Simulation summary

r²SCAN+rVV10+SOC predicts that La substituting for Y in YZn2Ga2 (I4/mmm) (20% La) (remark: doubtful: differences from other cells or methods may come from unequal k-meshes, smearings or other settings) has a density of states within about 0.4 eV of the Fermi energy of 0.253 states/eV per atom.
MACE-MPA-0+D3(BJ) (machine-learned potential) gives Zr4O4TeS3 (I4mm) (remark: doubtful: the cell and its end members may not have kept one structure) an excess enthalpy over a mechanical mixture of P4/nmm ZrOTe and P4/nmm ZrOS of 78.41 meV atom⁻¹.
HSE06 gives the Sc2AuGa3 (11-20) surface (P3m1, trigonal) (film 8.6 angstroms in thickness) a density of states within about 0.2 eV of the Fermi energy of 0.459 states/eV per atom.
M05-2X predicts that In4GaBAs6 (P1, triclinic) has a calculated width of the largest electronic gap close to EF of 2.631 eV and a calculated energy of the lowest unoccupied state relative to the highest occupied state of 2.631 eV.
r²SCAN+SOC gives the (001) surface of YAgSnTe3 (P21/m) (9.4 Å film) (remark: doubtful: it includes the strain energy of another functional's geometry) a surface energy per unit area of 0.28 J/m^2.
HSE06 gives the (010) surface of TiRu6Si5 (Cmmm) (6.2 Å film) a density of states within about 0.2 eV of the Fermi energy of 0.348 states/eV per atom.
rev-vdW-DF2 gives ordered W0.75Mo0.25S2 (P-6m2, hexagonal) a calculated width of the largest electronic gap close to EF of 0.896 eV and a calculated energy of the lowest unoccupied state relative to the highest occupied state of 0.896 eV. As measured, W0.75Mo0.25S2 (alloy, P63/mmc) has a band gap of 2.27 eV (1 layer, 300 K, scanning tunnelling spectroscopy).
PET-MAD-S 1.6 (machine-learned potential) gives In6NP3As2 (Cm) an incompressibility of 68 GPa.
BEEF-vdW predicts that the Ca8Ga2Si (110) surface (C2/m, monoclinic) (film 9.9 angstroms in thickness) has an E_vac − EF of 3.00 eV.
LDA gives a neutral cadmium-site vacancy (V(Cd)) (site 2 of 3) in PbCd5Se6 (R3, rhombohedral) (cell size N_atoms = 24) a calculated width of the largest electronic gap close to EF of 0.344 eV and a calculated energy of the lowest unoccupied state relative to the highest occupied state of 0.344 eV.
LDA predicts that the YSc2N3 (100) surface (P4/nmm, tetragonal) (film 9.8 angstroms in thickness) (remark: doubtful: it includes the strain energy of another functional's geometry) has a surface energy per unit area of 2.58 J/m^2.
PBEsol predicts that ErCu2Si2 (I4/mmm) has an a-axis length of 3.922 Å, a lattice parameter c of 9.863 Å, a calculated density of 7.672 g/cc, a mean nearest-neighbour (NN) spacing of 2.474 Å and a minimum nearest-neighbour distance of 2.326 Å. Experimentally, it has a = 3.937, c = 9.981 Å (ThCr2Si2 type, powder, 300 K, X-ray diffraction).
r2SCAN predicts that the Fe3Pt (0001) surface (P63/mmc, hexagonal) (film 19.2 angstroms in thickness) has a surface energy per unit area of 2.01 J/m^2.
r2SCAN predicts that a neutral oxygen interstitial defect (O(i)) in beta-NaN3 (cell size N_atoms = 32) has a net spin magnetization integrated over the cell of 2 Bohr magnetons.
r2SCAN predicts that the Mn2Ag2AlS6 (010) surface (C2/m, monoclinic) (film 5.1 angstroms in thickness) has a magnetic moment of 0.64 μB per atom.
HSE06 predicts that a neutral calcium-site vacancy (V(Ca)) (next to 10 Al and 3 Pd) in Ca2PdCuAl4 (Amm2, orthorhombic) (cell size N_atoms = 32) has a density of states within about 0.4 eV of the Fermi energy of 0.339 states/eV per atom.